MgCdS2 (No. 33)
functional: HSE06
calculated E_gap: 3.37 eV

yavapaiite-type BaMo(PO4)2
functional: r2SCAN+rVV10
ρ: 4.22 g/cc
energy above the convex hull of competing phases: -7 meV per atom
cohesive energy: 5.81 eV/atom

Rb2NbF6 (P-3m1)
functional: r2SCAN
magnetic moment per atom: 0.00 μB/atom

C15 HoPt2
functional: PBE
ρ: 16.34 g/cc
energy above the convex hull of competing phases: 21 meV per atom
Fermi-level density of states: 0.56 per eV per atom

stannite Cu2ZnSiTe4
functional: r2SCAN
mean atomic volume: 26.6 Å^3/atom

CsSnI2Cl (No. 123)
functional: r2SCAN
mean atomic volume: 43.4 Å^3/atom

Be3(SO4)2Cl2 (No. 20)
functional: HSE06
magnetic moment per atom: 0.00 μB/atom

TlBiO2 (No. 15)
functional: HSE06+D3
mean atomic volume: 19.9 Å^3/atom

CrVO3 (Pnma)
functional: r2SCAN+U
magnetic moment per atom: 1.00 μB/atom

TlYF6 (No. 38)
functional: optB86b-vdW
calculated min. direct gap: 2.30 eV

tetragonal barium tungstate
functional: HSE06
calculated min. direct gap: 6.47 eV
ρ: 6.28 g/cc
energy above the convex hull of competing phases: -113 meV per atom
experiment: density 6.35 g/cm³ (tetragonal)

cobalt trifluoride (CoF3) (No. 65), element: Co
functional: PBEsol+U+V (U and V by linear response)
highest PBEsol+U+V on-site magnetic moment: 3.06 μ_B

KLi6MoO6 (R-3m)
functional: r2SCAN
E_f: -2.08 eV/atom

SrFe2O4 (No. 8)
functional: r2SCAN, at 0 K, by one route
spontaneous polarization P_s: 8.5 μC cm⁻²

Rb2AgInF6 (C2/c)
functional: r2SCAN
mean atomic volume: 18.9 Å^3/atom

HoHg2 (No. 191)
functional: PBE
mean atomic volume: 24.1 Å^3/atom
experiment: volume 23.07 Å³/atom (diffraction)

KAu3Sn2 (No. 12)
functional: r2SCAN
ρ: 8.95 g/cc
energy above the convex hull of competing phases: 18 meV per atom
cohesive energy: 3.20 eV/atom
Fermi-level density of states: 0.24 per eV per atom

K3Ag3Sb2 (No. 166)
functional: HSE06
calculated E_gap: 1.79 eV

KAu3Se2 (No. 164), compare: mixture
functional: PBE
volume per atom (PBE): 30.46 Å^3/atom
formation energy ΔE_f at the Perdew–Burke–Ernzerhof level: -0.438 eV/atom

ZnNiMnO4 (No. 74)
functional: r2SCAN+U
maximum local moment m_max: 2.64 μ_B
magnetisation μ_0M: 0.16 T
energy gain of the FM state over the most stable alternative spin configuration: -34 meV per magnetic atom
experiment: ZnNiMnO4 (spinel, Fd-3m): saturation moment per atom 0.124 μB (4.2 K)

TlAlCrF7 (No. 2)
functional: r2SCAN+rVV10
shear modulus of elasticity: 36 GPa
Young's modulus: 87 GPa

Cr5CoB4 (No. 83)
functional: PBE
bulk modulus B_0: 294 GPa

NeFe2F6 (No. 225)
functional: r2SCAN+U fit to orders, mean field
T_N^MF (total-energy mapping): 644 K

Mg4CdZnN4 (No. 166)
functional: r2SCAN
mean atomic volume: 14.2 Å^3/atom

TlBrO3 (No. 160)
functional: rev-vdW-DF2
E_f: -0.28 eV/atom
experiment: TlBrO3 (phase not stated): formation enthalpy -136.4 kJ/mol (298 K)

RbCuO (No. 63)
functional: HSE06
calculated min. direct gap: 2.30 eV

thallium indium disulfide (TlInS2) (No. 36)
functional: r2SCANh
E_f: -0.71 eV/atom

BaPtTe (No. 198)
functional: r2SCAN+rVV10
E_f: -1.13 eV/atom

BeMn(OH)4 (P21)
functional: PBE
E_f: -1.41 eV/atom

Y6C2I7 (No. 12)
functional: r2SCAN+rVV10
maximum local moment m_max: 0.06 μ_B
magnetisation μ_0M: 0.02 T
abs((N_↑ − N_↓)/(N_↑ + N_↓)) at E_F: 4 %

CuGa2O4 (I41/amd)
functional: r2SCAN+rVV10
ρ: 6.26 g/cc
energy above the convex hull of competing phases: 64 meV per atom
cohesive energy: 4.78 eV/atom
experiment: CuGa2O4 (spinel, Fd-3m): density 6.17 g/cm³ (X-ray density)

HfTaRu2Sb2 (I-42d)
functional: PBE
calculated E_gap: 0.00 eV